AgGa (Pm-3m): theory against experiment

Lattice constant a
- calculated, PBEsol: 3.234 Å
- calculated, r²SCAN: 3.262 Å
- measured: 3.171 Å (diffraction)

Volume
- calculated, PET-OMat-S (machine-learned potential): 17.83 Å³/atom
- calculated, LAK: 19.06 Å³/atom
- calculated, r²SCAN: 17.35 Å³/atom
- calculated, PET-OMAD-S (machine-learned potential): 16.82 Å³/atom
- calculated, GAM: 18.32 Å³/atom
- calculated, rSCAN: 17.24 Å³/atom
- calculated, WC: 16.98 Å³/atom
- calculated, r2SCAN+D3(BJ): 16.9 Å³/atom
- calculated, PET-MAD-S 1.6 (machine-learned potential): 17.38 Å³/atom
- calculated, rev-vdW-DF2: 17.59 Å³/atom
- calculated, LDA: 16.21 Å³/atom
- calculated, vdW-DF-cx: 17.48 Å³/atom
- calculated, PBEsol: 16.89 Å³/atom
- measured: 15.94 Å³/atom (diffraction)